Within SevenNet-l3i5 (machine-learned potential), NaLiTi4O6 in P-3m1 (1 + 1 superlattice) is found to have a volume per atom of 9.9 Å^3/atom.

Within rigid-ion Morse (force field), MgZnO$_{2}$ in P$\bar{4}$m2 (2/2 SL) is found to have a volume per atom of 11.9 Å^3/atom.

BaCaZrNbO$_{6}$ in Cm (1/1 SL) was studied in MACE-MPA-0 (machine-learned potential), where its volume per atom equals 14.4 Å^3/atom.

Within PBEsol, Ag2MnCoO4 in P-6m2 (2 + 2 superlattice) is found to have a volume per atom of 11.0 Å^3/atom.

Within SevenNet-0 (machine-learned potential), Fe2CoPt3Ni2 in Pmm2 is found to have a volume per atom of 12.9 Å^3/atom.

TaHfVC$_{2}$ in R3m was studied in PBE, where its volume per atom equals 12.7 Å^3/atom.

1T-TiS$_{2}$ was studied in r²SCAN+D3(BJ), where its volume per atom equals 19.0 Å^3/atom. Measurements on it find a volume of 19.14 Å³/atom (diffraction).

Within PBEsol, antifluorite Rb2Se in Fm-3m is found to have a volume per atom of 42.0 Å^3/atom. Measurements on Rb2Se (Fm-3m) find a volume of 42.97 Å³/atom (diffraction).

Within PBEsol, In$_{2}$AlGaN$_{4}$ in Pm (2/2 SL) is found to have a volume per atom of 13.1 Å^3/atom.

Within revPBE, RuPtNi2Si2Ge2 in P1 (2 + 2 superlattice) is found to have a volume per atom of 14.6 Å^3/atom.

Within PBEsol, Zn$_{2}$Cd$_{2}$S$_{2}$TeSe in P$\bar{4}$2$_{1}$m (2/2 SL) is found to have a volume per atom of 24.8 Å^3/atom.

Within optB88-vdW, Ba$_{3}$SrBiSb in Imm2 (1/1 SL) is found to have a volume per atom of 44.1 Å^3/atom.

SnPbSeTe in P2/m (1/1 SL) was studied in PBEsol, where its volume per atom equals 29.7 Å^3/atom.

YTaGe$_{2}$ in Pmc2$_{1}$ was studied in MACE-MPA-0 (machine-learned potential), where its volume per atom equals 19.3 Å^3/atom.

Within PBEsol, TiSiN2O in Cc is found to have a volume per atom of 14.1 Å^3/atom.

Within PET-OMat-S (machine-learned potential), Nb$_{2}$Mo$_{4}$IrPt in Pm is found to have a volume per atom of 16.2 Å^3/atom.

Within EAM (force field), Ti$_{2}$NiCu in P4/nmm is found to have a volume per atom of 14.5 Å^3/atom.

Within SevenNet-l3i5 (machine-learned potential), anatase HfO$_{2}$ in I4$_{1}$/amd is found to have a volume per atom of 14.2 Å^3/atom. In experiments on HfO2 (P21/c), the volume is 11.53 Å³/atom (diffraction).

Mg$_{2}$Cu$_{4}$SnSi in P$\bar{6}$m2 (1/1 SL) was studied in PBE, where its volume per atom equals 15.7 Å^3/atom.

Within PBEsol, antifluorite Mg$_{2}$Ge in Fm$\bar{3}$m is found to have a volume per atom of 21.5 Å^3/atom.

HfScN$_{2}$ in P4/mmm (1/1 SL) was studied in PBE, where its volume per atom equals 11.6 Å^3/atom.

CdZnO2 in P-4m2 was studied in LDA, where its volume per atom equals 13.4 Å^3/atom.

Within EAM (force field), PtAu in P4/nmm (2/2 SL) is found to have a volume per atom of 16.2 Å^3/atom.

Within BLYP+D3(BJ), InAlAsSb in Pmm2 is found to have a volume per atom of 28.7 Å^3/atom.